1. LuGaAl₂O₆ (lutetium gallium aluminum oxide) (R3): MACE-MPA-0+D3(BJ) (machine-learned potential) bulk elastic modulus 200 GPa
2. WMo₂ReS₈ (tungsten molybdenum rhenium sulfide) (Pmm2), -0.75% [001] uniaxial strain: GFN1-xTB (tight binding) (remark: doubtful: it relaxed to a cell whose proportions differ from the given one's by over 8%) volume 17.4 A^3/atom
3. CuGe3Te4 (Cmmm), at 6 GPa: WC density of states within about 0.2 eV of the Fermi energy 0.363 states/eV per atom
4. scandium borate (Pmmn): DFT-PBE volume 10.8 A^3/atom [experimental value: ScBO3 (R-3c): volume = 9.93 Å³/atom (diffraction)]
5. molybdomenite (lead selenite), -1.6% (001) biaxial strain: rVV10 volume 16.0 A^3/atom [experimental value: unstrained PbSeO3 (P21/m): volume = 15.93 Å³/atom (diffraction)]
6. PdNiGe₂ (palladium nickel germanide) (P2₁/m): DFT-PBEsol shortest Pd–neighbor distance in the first coordination shell 2.488 Å, maximum distance from Pd to its first-shell neighbors 2.905 Å
7. BiAgPCl, freestanding sheet: DFT (LDA) (remark: without LO-TO splitting) ω_max(Γ) 312 cm-1
8. Al₂BN₃, freestanding sheet: HSE06@PBE calculated smallest direct gap 4.377 eV
9. Zn₂SSe (P3m1), +1% (0001) biaxial strain: DFT-PBE length of lattice vector a 3.982 Å, length of lattice vector c 6.438 Å, calculated density 4.541 g/cc, average distance from each atom to its closest neighbor 2.397 Å, shortest Zn–neighbor distance in the first coordination shell 2.361 Å, maximum distance from Zn to its first-shell neighbors 2.487 Å
10. hexagonal dicobalt germanide, under 10 GPa pressure: DFT-r2SCAN volume 10.7 A^3/atom
11. LuS (P63/mmc): PET-MAD-S 1.6 (machine-learned potential) bulk elastic modulus 102 GPa
12. w-BN (P63mc): PW91 volume 6.0 A^3/atom [experimental value: BN (F-43m): volume = 5.91 Å³/atom (diffraction)]
13. chromium monosilicide (P2₁3), +0.5% [111] uniaxial strain: DFT-PBE density of states within about 0.2 eV of the Fermi energy 1.039 states/eV per atom
14. orthorhombic CsPbBr3 (Pnma): HSE06@PBE calculated electronic band gap 3.67 eV
15. zirconium disulfide, freestanding sheet: DFT-r2SCAN CBM depth below vacuum 5.23 eV
16. Tl2AuCuO2 (C2/m): DFT-PBEsol directionally averaged hole effective mass (harmonic mean) 0.988 m_0, polycrystalline shear modulus in the Voigt-Reuss-Hill approximation 4.21 GPa, polycrystalline Young's modulus (Hill) 11.84 GPa, VRH Poisson's ratio 0.405, longitudinal acoustic velocity (polycrystalline average) 1.701 km s⁻¹
17. Ba2LaTaO6 (Amm2): DFT-PBE calculated density 6.228 g/cc, average distance from each atom to its closest neighbor 2.164 Å, length of lattice vector a 8.391 Å, length of lattice vector b 6.526 Å, length of lattice vector c 6.724 Å, average of the 6 shortest interatomic distances from the La site 2.393 Å
18. FeSr₂SeO₆ (Fm3̄m): PET-OMat-S (machine-learned potential) volume 12.2 A^3/atom
19. AlIn₂SbAs₂ (I4̄m2), -1% (001) biaxial strain: DFT-PBE lowest optical phonon frequency at Γ (imaginary shown as negative) 39.14 cm-1
20. Hf₂TeSeS₂, freestanding sheet, +0.5% in-plane biaxial strain: HSE06@PBE CBM depth below vacuum 4.51 eV
21. Pb₂SnTiO₆ (lead tin titanium oxide) (P4/mmm): DFT-PBE calculated density 8.486 g/cc, average distance from each atom to its closest neighbor 2.164 Å, length of lattice vector a 5.709 Å, length of lattice vector c 4.065 Å, average of the 6 shortest interatomic distances from the Sn site 2.058 Å
22. AlGaNSb (P3m1): WC (remark: doubtful) density of states within about 0.2 eV of the Fermi energy 0.281 states/eV per atom
23. SnMg₄SiO₈ (F4̄3m), +1.5% (001) biaxial strain: DFT-PBE lowest optical phonon frequency at Γ (imaginary shown as negative) 150.2 cm-1, mean electronic dielectric constant ε∞ 3.406, polarization-averaged long-wavelength refractive index 1.845, linear birefringence (e-ray index minus o-ray index) -0.013
24. PdCrO₂ (palladium chromium oxide) (C2/m), +1.5% [010] uniaxial strain: HSE03 calculated electronic band gap 0.00 eV [experimental value: unstrained PdCrO2 (R-3m): band gap = 0 eV (a metal, no gap)]
25. GaAl₂As₃ (gallium aluminum arsenide) (Imm2): SevenNet-l3i5+D3(BJ) (machine-learned potential) volume 22.9 A^3/atom
26. Ba₂ZrSnO₆ (barium zirconium tin oxide) (P4/mmm): rigid-ion Morse (force field) (remark: without LO-TO splitting) ω_max(Γ) 846 cm-1
27. wurtzite zinc telluride: Stillinger-Weber (force field) volume 28.4 A^3/atom [experimental value: volume = 27.59 Å³/atom (diffraction)]
28. CuI2 (P4/mmm): PBE+D3(BJ) length of lattice vector a 5.187 Å, calculated density 4.698 g/cc, average distance from each atom to its closest neighbor 2.593 Å
29. Ge₅SiN₈ (R3̄m), +3% biaxial (0001) strain at constant perpendicular cell length: DFT-PBEsol average distance from each atom to its closest neighbor 1.945 Å, shortest Ge–neighbor distance in the first coordination shell 1.883 Å, maximum distance from Ge to its first-shell neighbors 2.021 Å
30. silicon diselenide (P3₁21): DFT-PBEsol volume 24.7 A^3/atom [experimental value: SiSe2 (Ibam): volume = 28.25 Å³/atom (diffraction)]
31. In8O8STe3 (P4/mmm): DFT-PBE density of states within about 0.4 eV of the Fermi energy 0.186 states/eV per atom
32. Sc₄Al₃N₇ (scandium aluminum nitride) (R3̄m), +1% (0001) biaxial strain: MACE-MPA-0+D3(BJ) (machine-learned potential) strain energy 3.344 meV atom⁻¹, average in-plane stress (tensile positive) 5.288 GPa